Computed values

| crystal | space group | theory | mean atomic volume [Å^3/atom] | measured |
|---|---|---|---|---|
| YAg | Pm-3m | PBE | 24.2 | volume 23.70 Å³/atom (diffraction) |
| monoclinic CrCl3 | - | r2SCAN | 23.7 | CrCl3 (P3212): volume 22.60 Å³/atom (diffraction) |
| KI | Fm-3m | PBE | 46.3 | volume 44.09 Å³/atom (diffraction) |
| zinc-blende BeS | - | optB86b-vdW | 14.4 | - |